{"formula": "InP (indium phosphide)", "sg": "#166", "xc": "PET-MAD-S 1.6+D3(BJ) (machine-learned potential)", "elastic tensor component C44 [GPa]": 24.83}
{"formula": "InGaAl2O6", "sg": "R3", "xc": "MACE-MPA-0+D3(BJ) (machine-learned potential)", "elastic tensor component C44 [GPa]": 93.66, "Poisson's ratio (Hill)": 0.290, "longitudinal wave velocity of the polycrystalline aggregate [km s⁻¹]": 7.786, "polycrystalline shear wave velocity [km s⁻¹]": 4.233, "Debye characteristic temperature from elastic data [K]": 655.5}
{"formula": "CaAg₂NI", "sg": "#123", "xc": "PBE", "elastic tensor component C44 [GPa]": 24.48}
{"formula": "BaSnO2", "sg": "P4/nmm", "case": "on the lattice of PbSnO2", "xc": "rev-vdW-DF2", "elastic tensor component C44 [GPa]": 17.25}
{"formula": "Hg2SeTe", "sg": "P3m1", "case": "on the lattice of Cd2SeTe", "xc": "PET-OMat-S (machine-learned potential)", "elastic tensor component C44 [GPa]": 10.69, "Poisson's ratio (Hill)": 0.360, "longitudinal wave velocity of the polycrystalline aggregate [km s⁻¹]": 2.753, "polycrystalline shear wave velocity [km s⁻¹]": 1.286, "Debye characteristic temperature from elastic data [K]": 134.3}
{"formula": "zinc-blende GaN", "sg": "#216", "xc": "PBEsol", "elastic tensor component C44 [GPa]": 153.8, "Poisson's ratio (Hill)": 0.261, "empirical Vickers hardness estimate [GPa]": 16.14, "longitudinal wave velocity of the polycrystalline aggregate [km s⁻¹]": 7.355, "polycrystalline shear wave velocity [km s⁻¹]": 4.181, "Debye characteristic temperature from elastic data [K]": 615.4, "measured": "Knoop hardness = 1830 kgf/mm², or 17.95 GPa (zincblende); GaN (F-43m): C44 = 157.7 GPa (film, 515 nm, 295 K, surface Brillouin scattering); GaN (P63mc): Poisson's ratio = 0.255 (isotropic average of measured elastic constants), longitudinal speed of sound = 7.799 km/s (single crystal, average of measured single-crystal elastic constants), transverse speed of sound = 4.444 km/s (single crystal, average of measured single-crystal elastic constants), Debye temperature = 600 K (298 K)"}
{"formula": "Ga₅InAs₂Sb₄", "sg": "#156", "xc": "PET-MAD-S 1.6 (machine-learned potential)", "elastic tensor component C44 [GPa]": 27.64, "Poisson's ratio (Hill)": 0.254, "empirical Vickers hardness estimate [GPa]": 4.632, "longitudinal wave velocity of the polycrystalline aggregate [km s⁻¹]": 4.120, "polycrystalline shear wave velocity [km s⁻¹]": 2.367, "Debye characteristic temperature from elastic data [K]": 258.4}
{"formula": "YSi₂TaO₈", "sg": "#119", "xc": "SevenNet-l3i5 (machine-learned potential)", "elastic tensor component C44 [GPa]": 83.27, "Poisson's ratio (Hill)": 0.310, "longitudinal wave velocity of the polycrystalline aggregate [km s⁻¹]": 7.665, "polycrystalline shear wave velocity [km s⁻¹]": 4.019, "Debye characteristic temperature from elastic data [K]": 596.0}